Calculated properties

dibismuth tritelluride, free-standing 2D crystal by HSE06 hybrid DFT → conduction band minimum below the vacuum level 4.5 eV
Ge2STe (No. 8), (010) slab, slab thickness = 4.0 Å by GGA-PBE → conduction band minimum below the vacuum level 4.0 eV
HfZrO4 (P21), (100) surface, 5.1 Å film by GGA-PBEsol → conduction band minimum below the vacuum level 4.0 eV
Janus SnSSe, free-standing 2D crystal, 5 layers thick by HSE06@PBE (remark: doubtful) → conduction band minimum below the vacuum level 5.9 eV
HfPtS2Te2, free-standing 2D crystal by rSCAN (remark: doubtful) → conduction band minimum below the vacuum level 4.6 eV
hexagonal diamond elemental silicon, (0001) slab, 9.5 Å thick hydrogen-passivated film by GGA-PBE → conduction band minimum below the vacuum level 3.7 eV
BaSrO2 (No. 123), (110) slab, slab thickness = 10.9 Å by HSE06@PBE → conduction band minimum below the vacuum level 1.0 eV
AlN (F-43m), (110) surface, 18.5 Å film by r2SCAN meta-GGA → conduction band minimum below the vacuum level 2.4 eV; vs experiment: AlN (P63mc): electron affinity 1.9 eV
barium fluorogermanate (No. 166), (11-20) slab, slab thickness = 7.5 Å by HSE06@PBE → conduction band minimum below the vacuum level 2.9 eV
zinc-blende GaN (F-43m), (110) surface, 4.8 Å film by HSE06@PBE → conduction band minimum below the vacuum level 4.2 eV; vs experiment: GaN (P63mc): electron affinity 4.1 eV
6H-cadmium diiodide (No. 164), free-standing 2D crystal, 1L by PBE+D3(BJ) → conduction band minimum below the vacuum level 3.8 eV
baddeleyite (zirconium(IV) oxide), (001) slab, slab thickness = 5.3 Å by r2SCAN meta-GGA (remark: doubtful: the cells may differ in a second way, such as a distortion that only some of them made, so their differences needn't come from the stated change) → conduction band minimum below the vacuum level 3.0 eV; vs experiment: ZrO2 (phase not stated): electron affinity 2.5 eV
ditantalum pentoxide (No. 65), (010) slab, slab thickness = 19.5 Å by vdW-DF-cx → conduction band minimum below the vacuum level 4.6 eV; vs experiment: Ta2O5 (phase not stated): electron affinity 3.3 eV
BN, sheet by GGA-PBE → conduction band minimum below the vacuum level 1.2 eV
B4 zinc monoxide, (10-10) slab, slab thickness = 11.2 Å by HSE06@PBE → conduction band minimum below the vacuum level 4.8 eV; vs experiment: electron affinity 4.6 eV ((10-10) face)
HfTiO4 (P21212), (010) surface, 10.2 Å film by GGA-PBE → conduction band minimum below the vacuum level 3.9 eV
BAlN2, (11-20) film, about 9 Å thick (on the ordered crystal's own axes), with Sb for the outermost Al by optB88-vdW → conduction band minimum below the vacuum level 1.9 eV
Sn3SSeTe (No. 156), (11-20) slab, slab thickness = 6.4 Å by HSE06 hybrid DFT → conduction band minimum below the vacuum level 3.9 eV
wurtzite AlAs (P63mc), (11-20) surface, 8.0 Å film by PBE0@PBE → conduction band minimum below the vacuum level 3.3 eV; vs experiment: AlAs (F-43m): electron affinity 3.5 eV (approximate value)
lithium metagallate (No. 123), (110) slab, slab thickness = 6.4 Å by GGA-PBE → conduction band minimum below the vacuum level 5.1 eV
TeSe5 (No. 5), (100) slab, slab thickness = 5.3 Å by GGA-PBEsol → conduction band minimum below the vacuum level 5.4 eV
MgSnAs2 (No. 160), (11-20) slab, slab thickness = 6.4 Å by GGA-PBE → conduction band minimum below the vacuum level 4.9 eV
wurtzite cadmium(II) telluride (No. 186), (11-20) slab, slab thickness = 11.5 Å by PBE0@PBE → conduction band minimum below the vacuum level 3.4 eV; vs experiment: CdTe (zinc blende, F-43m): electron affinity 4.28 eV (300 K)
GaAlP2 (No. 160), (11-20) slab, slab thickness = 5.8 Å by LAK → conduction band minimum below the vacuum level 4.9 eV